Calculated properties

We ran PBEsol on marcasite-type RuAs2 in Pnnm (+1.5% uniaxial strain along [010]) (remark: without LO-TO splitting) and found that its top zone-centre optical mode is 299 cm⁻¹. As measured, BaLi2Se4Sn (I-42m) has a = 7.12, c = 8.45 Å (tetragonal). We ran PBE on BaLi2Se4Sn in I-42m and found that its a is 7.163 Å, its unit cell dimension c is 8.693 Å, its crystal density is 4.362 g/cm3 and its avg. NN distance r_NN is 2.684 Å. Experimentally, Fe6Ge6Zr (P6/mmm) has a volume of 13.59 Å³/atom (diffraction). We ran PBE on Fe6Ge6Zr in P6/mmm and found that its average volume per atom is 14 Å³/atom. When wurtzite ZnTe in P63mc (at 2 GPa) is calculated with PBEsol, the volumetric change is -3.487 %. We ran PBEsol on Al3Ga2InN6 in Cm and found that its effective mass of electrons is 0.24 m_0. We ran MACE-MPA-0 (machine-learned potential) on S4Sr3Te3Zr2 in I4mm and found that its lowest zone-centre optic mode frequency (negative when imaginary) is -27.25 cm⁻¹. We ran SevenNet-l3i5 (machine-learned potential) on ZrMoN2 in Pmma and found that its relative energy vs. the P-3m1 ordering with 25% heteroatomic pairs is -67.35 meV/atom. We ran PBE+D3(BJ) on rhombohedral S2W ([1-100]–[0001] shear strain: +1.2%) and found that its avg. NN distance r_NN is 2.407 Å, its minimum first-shell coordination distance d_min of S is 2.406 Å and its longest S bond length in the first coordination shell is 2.409 Å. When CrMnSb2O6 in R3 is calculated with r2SCAN, the maximum local spin moment is 3.910 μB. We ran HSE03 on O9Pb3SnTi2 in P4mm and found that its calculated direct gap E_g,dir is 3.343 eV. When Ti3Co3SnSi2 in P-62m (on the lattice of Ti3Co3GeSi2) is calculated with SCAN, the N(E) within ~0.2 eV of E_F is 0.696 states/eV per atom. We ran PBEsol on CdO8W2Zn in P2 (+0.8% (100) biaxial strain) and found that its average volume per atom is 12 Å³/atom.